Sc2O2Se (space group P-3m1) was studied in r²SCAN, where its average volume per atom equals 14 Å3/atom.
rock-salt LuS (space group Fm-3m) was studied in r2SCAN+rVV10, where its average volume per atom equals 19 Å3/atom. When LuS (Fm-3m) is measured, the volume is 18.82 Å³/atom (diffraction).